DFT results

Rh3Zn [I4/mmm], neutral O interstitial, 32-atom cell, Zn-rich
functional: r²SCAN+D3(BJ)-ATM
formation enthalpy: 1.35 eV

PbFCl-type GdOCl, (100) face, t_film = 7.8 Å
functional: HSE
EA: 1.33 eV

ScInN2 [C2/c], neutral N vacancy (next to 4 In and 2 Sc), 32-atom cell, from the pure elements
functional: MS1
remark: doubtful: it includes the strain energy of another functional's geometry
formation enthalpy: 2.20 eV

CaCu₆Si₂ (calcium copper silicide) [P4/mmm], neutral Cu-on-Si antisite, vs. pure elements, 36 atoms/cell
functional: HSE
remark: doubtful: it includes the strain energy of another functional's geometry
formation enthalpy: 1.00 eV

Sn₃O₄ (tin oxide) [P2₁/c], Ti incorporated on the Sn sublattice (6-fold site), 1 of 12 replaced
functional: optB88-vdW
remark: doubtful: it includes the strain energy of another functional's geometry
substitution energy E_sub: -4.68 eV

intermetallic Ba₃Au [Cmcm], neutral Au vacancy, calculated in a cell of 24 atoms
functional: GGA-PBEsol
electronic density of states near the Fermi level (within about 0.4 eV): 1.300 states/eV per atom

intermetallic YAuAgIn [F4̄3m], (110) face, t_film = 9.7 Å
functional: r²SCAN
mean distance to the closest neighbouring atom: 2.884 Å
slab thickness d between the centres of the outermost atoms: 8.605 Å
minimum distance between any two atoms: 2.843 Å

CsLaTe₂ (cesium lanthanum telluride) [R3̄m], Bi incorporated on the Te sublattice, 1 of 14 replaced
functional: r²SCAN+D3(BJ)-ATM
substitution energy E_sub: 2.81 eV

K2NiF4-type K₂CoF₄, (001) face, t_film = 13.0 Å
functional: MS-B86bl
remark: doubtful: it includes the strain energy of another functional's geometry
surface energy γ: 0.10 J/m^2

intermetallic TaNb₁₁ [Immm], (001) face, t_film = 14.8 Å
functional: vdW-DF2
electron work function: 4.01 eV

Cs₂MoOCl₅ [I4mm], (100) face, t_film = 10.7 Å
functional: HSE
magnetization M: 0.11 μB per atom

Na3ScBr6 [P-31c]
functional: GGA-PBEsol
mean atomic volume: 29.7 Å^3/atom
expt.: volume = 29.78 Å³/atom (diffraction)